First-principles data

GGA-PBE gives BaGeCO (No. 160) (remark: doubtful: it includes the strain energy of another functional's geometry) a formation energy of 0.30 eV/atom. PBE+D3(BJ) predicts that SnMoSSe3 (P3m1) has a formation energy of -0.34 eV/atom. Measurements on MgTi2O5 (Cmcm) find a formation enthalpy of -2509 kJ/mol, or -3.251 eV/atom (298 K, NIST-JANAF thermochemical tables). r²SCAN predicts that karrooite (magnesium dititanate) has a formation energy of -3.26 eV/atom. SCAN gives Hf3SnO8 (No. 38) (remark: doubtful: it includes the strain energy of another functional's geometry) a formation energy of -3.35 eV/atom.